DFT results

formula; symmetry; method; volume per atom [Å3/atom]; experiment
MgRu3Ta2; No. 123; r²SCAN; 15.6; -
Li6MgGa2; R-3m; r2SCAN+rVV10; 16.3; -
bcc yttrium; No. 229; r2SCAN+rVV10; 33.3; Y (P63/mmc): volume 33.01 Å³/atom (diffraction)
Li4Ca2MgSi2N6; C2/m; r2SCAN+rVV10; 10.6; -